Formula	Space group	System	Method	Remark	Average volume per atom [Å³ per atom]	measured
Sb<sub>5</sub>As<sub>3</sub>	Cm, #8	-	PET-MAD-S 1.6 (machine-learned potential)	doubtful: it relaxed to a cell whose proportions differ from the given one's by over 8%	29.5	-
NiLiO<sub>6</sub>Cl	P312, #149	+1% isotropic strain within the (11-20) plane	PET-MAD-S 1.6 (machine-learned potential)	-	9.6	-
Sn<sub>3</sub>TiS<sub>4</sub>Se<sub>4</sub>	C2/m, #12	+3% isotropic strain within the (010) plane	SevenNet-l3i5 (machine-learned potential)	-	26.4	-
trigonal magnesium antimonide	-	-3% isotropic strain within the (10-10) plane	DFT (PBEsol)	-	25.0	unstrained Mg3Sb2 (P-3m1): volume 26.18 Å³/atom (diffraction)
ordered Ba<sub>0.5</sub>Ca<sub>0.5</sub>ZrO<sub>3</sub>	P4/mmm, #123	-	PET-OMat-S (machine-learned potential)	-	14.7	-
Li2TaSbO6	R3	at 12 GPa	MACE-MPA-0 (machine-learned potential)	-	10.0	-
δ-WN	P-6m2	-	r2SCAN meta-GGA	-	10.2	volume 10.23 Å³/atom (diffraction)
aluminum chloride	R-3c, #167	-	PET-OMat-S+D3(BJ) (machine-learned potential)	-	20.0	AlCl3 (C2/m): volume 22.09 Å³/atom (diffraction)
magnesium cobaltite	Pmmn, #59	-1.2% isotropic strain within the (100) plane	PET-OMAD-S (machine-learned potential)	-	9.3	-
ordered Sn<sub>0.5</sub>Si<sub>0.5</sub>Pb<sub>2</sub>	P3m1, #156	3 GPa	optB88-vdW	-	35.8	-
RhO2	P42/mnm	-	MACE-MPA-0 (machine-learned potential)	-	10.9	-
GeSc<sub>4</sub>Te<sub>7</sub>	P-3m1, #164	-1.6% isotropic strain within the (0001) plane	vdW-DF-cx	-	28.5	-
ordered LaRu<sub>3</sub>Si<sub>0.5</sub>Ge<sub>1.5</sub>	P-6m2, #187	-2.4% isotropic strain within the (0001) plane	DFT (PBE)	-	17.3	-
PdFe	R-3m	-	PET-OMat-S (machine-learned potential)	-	13.9	-
TiTaO<sub>4</sub> (titanium tantalum oxide)	I-4m2, #119	12 GPa	PET-OMAD-S (machine-learned potential)	-	10.9	-
BaPbHf<sub>2</sub>O<sub>6</sub> (barium lead hafnium oxide)	Pmm2, #25	-	MACE-MPA-0+D3(BJ) (machine-learned potential)	-	14.5	-